DFT results

Compound	Space group	Method	Remark	Result	experimental value
RbSc(SeO4)2	P-3, #147	G0W0 with the Bethe-Salpeter equation (from r2SCAN)	-	calculated optical band gap (G0W0-BSE) 5.66 eV; lowest direct exciton energy (G0W0+BSE) 5.75 eV; calculated exciton binding energy included in the optical gap 2.01 eV	-
Cs2GeCl6 (caesium hexachlorogermanate)	Fm-3m, #225	G0W0 with the Bethe-Salpeter equation (from r2SCAN)	-	calculated optical band gap (G0W0-BSE) 3.72 eV; lowest direct exciton energy (G0W0+BSE) 3.72 eV; calculated exciton binding energy included in the optical gap 1.30 eV	-
BaCdS2	Pnma	G0W0 with the Wannier-Mott model (from r2SCAN)	with the binding by the Wannier-Mott model	calculated optical band gap (G0W0-BSE) 2.91 eV	-
Rb2WO4 (dirubidium tungstate)	C2/m, #12	G0W0 with the Bethe-Salpeter equation (from r2SCAN)	estimated for the indirect exciton, with the direct one at 5.74 eV	calculated optical band gap (G0W0-BSE) 5.57 eV	-
Ho3GaS6	Cmc21	G0W0 with the Bethe-Salpeter equation (from r2SCAN)	4f levels left out	calculated optical band gap (G0W0-BSE) 3.38 eV; lowest direct exciton energy (G0W0+BSE) 3.40 eV; calculated exciton binding energy included in the optical gap 0.22 eV	band gap 3.03 eV (powder, optical absorption edge)
CdI2-type magnesium dibromide	-	G0W0 with the Bethe-Salpeter equation (from r2SCAN)	-	calculated optical band gap (G0W0-BSE) 6.73 eV; lowest direct exciton energy (G0W0+BSE) 6.73 eV; calculated exciton binding energy included in the optical gap 0.39 eV	band gap 8.2 eV
AgAl3S5	P1, #1	G0W0 with the Bethe-Salpeter equation (from r2SCAN)	estimated for the indirect exciton, with the direct one at 4.10 eV	calculated optical band gap (G0W0-BSE) 3.82 eV	-
BPO4 (boron orthophosphate)	P-43n, #218	G0W0 with the Bethe-Salpeter equation (from r2SCAN)	-	calculated optical band gap (G0W0-BSE) 9.48 eV; lowest direct exciton energy (G0W0+BSE) 9.48 eV; calculated exciton binding energy included in the optical gap 1.26 eV	-